First-principles data

DFT-r2SCAN run on Ba4B2ON4 in C2/m, No. 12 finished: calculated band gap = 1.49 eV
DFT-r2SCAN run on V2AsCl in R-3m, No. 166 finished: calculated band gap = 1.19 eV
r2SCAN+U+rVV10 run on Mn2CrBr2Cl4 in P21/c, No. 14 finished: calculated band gap = 1.25 eV
r2SCANh run on Li2ZnBe2Se4 in I-42m, No. 121 finished: calculated band gap = 3.08 eV
DFT-r2SCAN run on LaPt2 in I41/amd finished: calculated band gap = 0.00 eV; vs lab value: LaPt2 (Fd-3m): band gap 0 eV (a metal, no gap)
HSEsol run on Rb2AlS2I in Cccm, No. 66 finished: calculated band gap = 4.33 eV
DFT-HSE06 run on Rb3Au3Sb2 in R-3m finished: calculated band gap = 1.63 eV
DFT-HSE06 run on KLu2SbTe2 in P-3m1, No. 164 finished: calculated band gap = 0.75 eV